1. AlSb with 50% GaSb, doped with 10^17.6 cm⁻³ Zn, grown at 500 °C with anion share 0.27: our DFT code (r2SCAN) common logarithm of the number of holes per cubic centimeter 17.53, μ − μ_sat -0.768 eV
2. H4P2Zn in I-42d: r²SCAN cell volume per atom 16.4 Å^3/atom
3. three-coordinated O vacancy next to Sn and Y dopants in the HfO2 layer of a HfO2 (5 nm)/SiO2 (2.6 nm) stack: our DFT code (r2SCAN, Freysoldt) binding energy Eb 1.29 eV, memory window ΔVth 2.25 V, base-10 logarithm of the retention time t_ret in s 7.46, log10 of the erase time in seconds -0.986
4. ordered K0.5Na1.5ThP2 in P-3m1, (0001) surface plane: r2SCAN+rVV10 E_surf 0.47 J m⁻²
5. CuNaNb2O6 in C2/m: the study of doping limits (r2SCAN, against HSE06's band edges) p-type doping limit above the VBM 0.78 eV, n-type doping limit below the conduction band minimum 1.18 eV
6. zinc-doped GaAs with a dopant concentration of 10^18.5 cm⁻³, grown at 900 °C and anion share 0.5: our DFT code (r2SCAN) common logarithm of the number of holes per cubic centimeter 18.50, μ − μ_sat -1.10 eV
7. molybdenite (MoS2) in P6_3/mmc: r2SCAN+D4 cell volume per atom 18.3 Å^3/atom [expt.: volume 17.86 Å³/atom (diffraction)]
8. CsIr2Si2 in I4/mmm: r²SCAN cell volume per atom 24.3 Å^3/atom
9. K2S2Zn in Ibam: r²SCAN volumetric mass density 2.63 g cm⁻³, E_hull (compound itself excluded from the hull) -48 meV per atom, cohesive energy per atom 3.09 eV/atom
10. NaHf3Pd4Pt in P4/nmm, (001) surface: r2SCAN+rVV10 E_vac − EF 2.30 eV
11. BaFe2KO6 in R-3m: r2SCAN+U volumetric mass density 5.04 g cm⁻³
12. NpCu2As2 in P-3m1: r²SCAN (remark: the magnetic order is undecided) magnetic moment per atom 0.70 μB per atom
13. BTa in Cmcm: GGA-PBE computed band gap 0.00 eV [expt.: band gap 0 eV (a metal, no gap)]
14. Ge2N3Na in Cmc2_1, ion: Na, by: vacancy: the learned potential PET-MAD (on structures that it relaxed and DFT didn't) Na vacancy migration barrier from a machine-learned potential 0.60 eV, MLIP migration energy for three-dimensional vacancy-mediated Na diffusion 7.00 eV
15. Pr2NiAs2 in P63/mmc: r²SCAN (remark: 4f moments left out) magnetic moment per atom 0.00 μB per atom
16. GaP doped to 10^19.5 cm⁻³ with zinc and grown at 620 °C in 10^0 bar of hydrogen with the anion chemical potential a fraction 0.55 of the way from the anion-poor to the anion-rich limit: VASP (PBEsol with hybrid band edges) common logarithm of the number of holes per cubic centimeter 18.54, acceptor level above the valence band maximum 0.0451 eV, μ − μ_sat 0.0769 eV